First-principles data

PBEsol run on AlNbO4 (space group Pnc2), -2.25% biaxial strain in the (100) plane finished: lattice constant a = 4.899 Å, lattice constant b = 4.499 Å, lattice constant c = 5.326 Å, density = 5.202 g/cm³, mean distance to the nearest neighbour = 1.872 Å, shortest distance from Al to its first shell of neighbours = 1.841 Å
GFN1-xTB (tight binding) run on In2AlP2As (space group P3m1) finished: lowest optical phonon at the zone centre (negative if imaginary) = 30.26 cm⁻¹
LDA run on SnGe13 (space group Cm, #8) (remark: doubtful: so small a gap may close between the k-points) finished: calculated band gap = 0.07 eV
HSE06@PBE run on Na2ZnSe2 (space group P21/c) finished: calculated band gap = 2.57 eV [experimental value: Na2ZnSe2 (Ibam): band gap 2.9 eV (powder, diffuse reflectance)]
SevenNet-0+D3(BJ) (machine-learned potential) run on Hf4N4SO (space group Cm) finished: formation energy = -1.75 eV per atom
PBEsol run on ordered Ge0.5Si0.5O2 (space group C222_1, #20), +1% uniaxial strain along [001] finished: lowest optical phonon at the zone centre (negative if imaginary) = 62.61 cm⁻¹, mean electronic relative permittivity = 2.567, long-wavelength refractive index (mean over directions) = 1.602
PBE run on FeAsCl (space group Pmn21) finished: calculated band gap = 0.40 eV
PET-OMat-S (machine-learned potential) run on RuPdSi2 (space group P2_1, #4) (remark: without LO-TO splitting) finished: highest zone-center phonon frequency = 376 cm⁻¹
vdW-DF2 run on SiO2 (space group Pna2_1, #33) (remark: doubtful) finished: hole mass (harmonic mean over directions) = 2.886 m_e
r²SCAN+rVV10 run on 2H-WSSe finished: volume = 19.3 Å³ per atom
WC run on Na (space group Im-3m) finished: density of states within about 0.2 eV of the Fermi level = 0.465 states/eV per atom, mean Fermi velocity = 10.51 10⁵ m/s
PBEsol run on KAu3NI (space group P3m1) finished: volume = 26.8 Å³ per atom
PBE0 run on HfNbO4 (space group C2/m, #12) finished: calculated band gap = 1.89 eV
HSE06@PBE run on HfSn2S5Se, sheet (remark: doubtful) finished: electron affinity = 5.34 eV
PBEsol run on HfSnGe2O8 (space group Cmm2, #35), +2.25% biaxial strain in the (001) plane (remark: without LO-TO splitting) finished: highest zone-center phonon frequency = 762 cm⁻¹
PBE run on Zn2As3I (space group C2/c) finished: hole mass (harmonic mean over directions) = 0.471 m_e